First-principles data

- zinc(II) oxide, +0.5% [1-100] uniaxial strain: r²SCAN+D3(BJ) strain energy per atom 0.106 meV/atom, applied uniaxial stress (σ > 0 for tension) 0.582 GPa
- Ti4IrAg in P4/mmm, at 4 GPa: PBEsol minimum optical phonon frequency ω_min at the Γ point (imaginary modes negative) 91.05 cm-1
- Mo3B4 in Immm: r2SCAN DOS within ~0.2 eV of EF 0.409 states/eV per atom
- AgPt2Zn2Ga2 in R-3m, #166: PET-MAD-S 1.6 (machine-learned potential) bulk modulus K 108 GPa
- AlB3Sb3As in Pm, #6: r2SCAN average distance from the Sb site to its first coordination shell 2.338 Å
- Ni3S in Cmcm, #63, +3% isotropic strain within the (001) plane: PET-OMat-S (machine-learned potential) strain energy per atom 12.10 meV/atom, avg. in-plane stress (+ = tension) 5.124 GPa
- ordered Al0.25Ga0.75P0.5As0.25Sb0.25 in Pmm2, #25: HSE06 enthalpy of formation -0.4 eV atom⁻¹
- Nb2MoCo in P4/mmm, #123, +3.6% [001] uniaxial strain, lateral dimensions fixed: SevenNet-l3i5 (machine-learned potential) minimum optical phonon frequency ω_min at the Γ point (imaginary modes negative) -59.79 cm-1
- Fe2GaC in C2/m, #12: r2SCAN (remark: not the ground state) ρ_calc 7.609 g/cm^3, mean nearest-neighbour distance 2.094 Å, length of lattice vector a 4.872 Å, b lattice parameter 2.813 Å, unit-cell edge length c 6.369 Å, angle between the a and c axes of the conventional cell 104.7 degrees
- AgSn2 in I4/mcm, on the lattice of AgIn2: r²SCAN+SOC DOS within ~0.2 eV of EF 0.378 states/eV per atom
- HfZr2O6 in Cm, #8: r²SCAN+D3(BJ) minimum optical phonon frequency ω_min at the Γ point (imaginary modes negative) 100.7 cm-1, mean clamped-ion dielectric constant 4.229, long-wavelength refractive index n∞ averaged over polarisation directions 2.056
- ScTi5W2Zn4 in I4/mmm, #139: r²SCAN+D3(BJ)-ATM volume 16 Å³ per atom
- La2ZnHfO6 in R-3, on the lattice of La2ZnPtO6: PBEsol mean clamped-ion dielectric constant 5.155, long-wavelength refractive index n∞ averaged over polarisation directions 2.270, ne − no -0.130
- thorium nitride bromide in P4/nmm, #129: r2SCAN volume 22 Å³ per atom
- TaPd2 in Immm, #71, +1.2% isotropic strain within the (001) plane: r2SCAN length of lattice vector a 2.908 Å, b lattice parameter 3.887 Å, unit-cell edge length c 8.358 Å, ρ_calc 13.84 g/cm^3, mean nearest-neighbour distance 2.777 Å, shortest Ta–neighbor distance in the first coordination shell 2.794 Å; vs observed: TaPd2 (Immm): a = 2.896, b = 3.79, c = 8.397 Å (diffraction, on the paper's own axes)
- Cd2ThS4 in Cmmm, #65: r²SCAN+D3(BJ)-ATM (remark: doubtful) mean clamped-ion dielectric constant 6.883, long-wavelength refractive index n∞ averaged over polarisation directions 2.624
- cadmium gallate in P-42m, #111, biaxially strained by +2.4% in the (001) plane, cell otherwise fixed: r2SCAN low-frequency dielectric constant 8
- Fr2Cs2CuBr3 in Cmmm, #65: PBEsol polycrystalline longitudinal sound velocity 1.993 km s⁻¹, vt (polycrystal) 1.067 km s⁻¹, Debye temperature (elastic) 97.85 K
- cubic caesium cadmium chloride: HSE06 theoretical E_gap 2.9 eV; vs observed: CsCdCl3 (P63/mmc): optical gap 4.75 eV (optical absorption)
- Rb3PSe4 in I-43m: PBEsol volume 34 Å³ per atom
- Mg2NiAg in Fm-3m, #225: PBEsol electrical resistivity at 300 K 5 μΩ-cm
- PdTl2F6 in Fm-3m, #225, -0.75% [110] uniaxial strain: r2SCAN low-frequency dielectric constant 12
- CoPtSi4 in P4/mmm, #123, at 3 gigapascals: r2SCAN dilatation ΔV/V -1.583 %
- ZrVRu2 in P4/mmm, #123: vdW-DF net spin moment 0.2 μ_B/atom